First-principles data

* BN (space group P63/mmc), started as NiAs type: DD-r2SCANH calculated band gap 2.59 eV [lab value: BN (h-BN, P63/mmc): band gap = 5.97 eV (approximate)]
* LaIr₂B₂C (space group #139): r²SCAN lowest optical phonon at the zone centre (negative if imaginary) 100.6 cm⁻¹
* Sc4AsSe3 (space group Cmmm), +3% biaxial strain in the (001) plane: r²SCAN lattice constant a 7.989 Å, lattice constant b 11.28 Å, lattice constant c 3.781 Å, density 4.794 g/cm³, mean distance to the nearest neighbour 2.717 Å, shortest distance from Se to its first shell of neighbours 2.753 Å
* MnFePt2Ni8 (space group C2/m): r2SCAN+rVV10 net magnetic moment 1.13 μB per atom
* Ba3La3AlGa2Si3 (space group C2): HSEsol density of states within about 0.4 eV of the Fermi level 0.450 states/eV per atom
* AlGa3N4 (space group I-42m): HSE12 calculated smallest direct gap 4.040 eV [lab value: AlGa3N4 (alloy, P63mc): band gap = 3.95 eV (film, 106 nm, 300 K, spectroscopic ellipsometry)]
* MoPd₄ (space group #87): SevenNet-l3i5 (machine-learned potential) shear modulus (Hill average) 47.20 GPa, Young's modulus (Hill average) 129.9 GPa, elastic constant C11 232.0 GPa, elastic constant C12 134.0 GPa, elastic constant C13 160.4 GPa, elastic constant C33 203.8 GPa
* NbVIr₂ (space group #123): optB88-vdW volume 15.0 Å³ per atom